- Hf3ZrN2 (Amm2): PBE calculated band gap 0.0 eV
- 3R-WS2 (R3m), sheet, 2 layers: vdW-DF-cx calculated band gap 1.4 eV [observed: WS2 (R3m): optical gap 2.02 eV (film, 1 layer, photoluminescence band centre)]